- CdZn3S4 in P3m1, +6.75% shear strain between [0001] and [11-20]: revPBE+D3(BJ) theoretical VBM–CBM gap 1.6 eV; vs expt.: Cd0.25Zn0.75S (alloy, P63mc): band gap 3.2 eV (film, optical absorption)
- Ni<sub>2</sub>PAs in Amm2, No. 38: PET-OMat-S (machine-learned potential) (remark: without LO-TO splitting) ω<sub>max</sub>(Γ) 338 cm-1
- MoHfSiN in R3m, No. 160: DFT-PBEsol density of states within about 0.2 eV of the Fermi energy 0.740 states/eV per atom, mean magnitude of the group velocity on the Fermi surface 3.123 10⁵ m/s
- scandium tantalate (ScTaO<sub>4</sub>) in Cmc2<sub>1</sub>, No. 36: DFT-r2SCAN lattice parameter a 3.733 Å, b-axis lattice constant 15.64 Å, lattice parameter c 5.219 Å, theoretical density 6.317 g/cc, ⟨d<sub>NN</sub>⟩ 1.957 Å, minimum first-shell distance around Sc 2.076 Å
- HfGeSi2O8 in I-4m2, +1.6% biaxial strain in the (001) plane: BLYP theoretical VBM–CBM gap 0.9 eV
- barium indium arsenide BaInAs in P6<sub>3</sub>/mmc, No. 194: PET-OMAD-S (machine-learned potential) volume 31 A^3/atom
- CaBi<sub>2</sub> intermetallic in Cmcm, No. 63: MACE-MPA-0 (machine-learned potential) heat of formation -0.6 eV atom⁻¹
- anti-CdI2-type ditungsten carbide, (0001) plane strained biaxially by +1.6%: DFT-PBEsol strain along the (0001) plane normal -1.490 %
- AgZn intermetallic in P4/mmm, No. 123: PET-OMat-S (machine-learned potential) (remark: doubtful: it relaxed to a cell whose proportions differ from the given one's by over 8%) volume 16 A^3/atom; vs expt.: AgZn (Pm-3m): volume 15.72 Å³/atom (diffraction)
- SnHf3O8 in Immm, on the lattice of SnGe3O8: LAK effective mass of electrons 0.67 mₑ
- Ni2HgSn in P6mm: DFT-PBEsol density of states within about 0.4 eV of the Fermi energy 0.642 states/eV per atom, relative energy vs. P-6m2 ordering 7.550 meV/atom
- magnesium cadmium zinc sulfide Mg<sub>3</sub>Cd<sub>2</sub>Zn<sub>3</sub>S<sub>8</sub> in Cmm2, No. 35, in the Mg<sub>3</sub>Cd<sub>2</sub>Zn<sub>3</sub>Se<sub>8</sub> lattice: PBE+D3(BJ) effective mass of electrons 0.18 mₑ
- Al8As7P in Pmm2: PET-OMat-S (machine-learned potential) volume 23 A^3/atom
- strontium chloride (SrCl<sub>2</sub>) in Pnnm, No. 58, in the CaCl<sub>2</sub> lattice: DFT-HSE06 theoretical minimum vertical band gap 6.891 eV; vs expt.: unstrained SrCl2 (Fm-3m): band gap 7.5 eV (Cl K and L2)
- silver boride AgB in P6<sub>3</sub>/mmc, No. 194: optB88-vdW volume 13 A^3/atom
- aluminum antimonide (AlSb): PET-MAD-S 1.6 (machine-learned potential) volume 30 A^3/atom; vs expt.: volume 28.86 Å³/atom (diffraction)
- tungsten molybdenum oxide WMoO<sub>6</sub> in P4cc, No. 103, (110) plane strained biaxially by +2%: LAK (remark: doubtful) harmonic mean of the directional hole effective masses 2.544 mₑ
- Cs<sub>2</sub>ClBr in P4/mmm, No. 123, (001) plane strained biaxially by +3%: MACE-MPA-0 (machine-learned potential) energy relative to the unstrained structure 7.252 meV/atom, average in-plane stress (σ<sub>xx</sub> + σ<sub>yy</sub>)/2 (tensile > 0) 0.924 GPa
- HfV2TiSi4 in R3m, on the lattice of HfTa2TiSi4: vdW-DF-cx density of states within about 0.2 eV of the Fermi energy 0.818 states/eV per atom
- Pt<sub>2</sub>GeSi in P2<sub>1</sub>/m, No. 11, (001) plane strained biaxially by -0.5%: CHGNet 0.3.0 (machine-learned potential) (remark: doubtful: it relaxed to a cell whose proportions differ from the given one's by over 8%) volume 17 A^3/atom
- Sc<sub>2</sub>O<sub>2</sub>Te in I4/mmm, No. 139: MACE-MPA-0 (machine-learned potential) G<sub>H</sub> 38.24 GPa, polycrystalline Young's modulus (Hill) 99.48 GPa, C<sub>11</sub> 193.7 GPa, C<sub>12</sub> 79.89 GPa, C<sub>13</sub> 37.37 GPa, C<sub>33</sub> 104.3 GPa
- B2 NiMn in Pm-3m, No. 221: DFT (LDA) net spin moment 2.1 μB per atom
- silver gallium antimonide Ag<sub>6</sub>GaSb in Pmm2, No. 25, -0.75% uniaxial strain parallel to [100]: optB88-vdW density of states within about 0.2 eV of the Fermi energy 0.290 states/eV per atom
- rock-salt thallium(I) chloride in Fm-3m, No. 225: DFT-r2SCAN ⟨ε<sub>∞</sub>⟩ 4.046, polarization-averaged long-wavelength refractive index 2.011, linear birefringence (e-ray index minus o-ray index) 0.000; vs expt.: TlCl (Pm-3m): electronic permittivity 5.1 (table mostly at 300 K); TlCl (cubic, Pm-3m): refractive index 2.247 (at 589 nm)